Simulation summary

2H-Si$_{0.5}$Ge$_{0.5}$ by r2SCAN → volume 21.4 Å³/atom
LuO$_4$Ta in Cmmm by r2SCAN → volume 12.9 Å³/atom [experiment: LuO4Ta (P2/c): volume = 11.92 Å³/atom (diffraction)]